C12H8O3 (P-1): theory against experiment

Volume. Calculations give 9.24 Å³/atom with r2SCAN+rVV10. Experiment gives 9.65 Å³/atom (120 K, diffraction).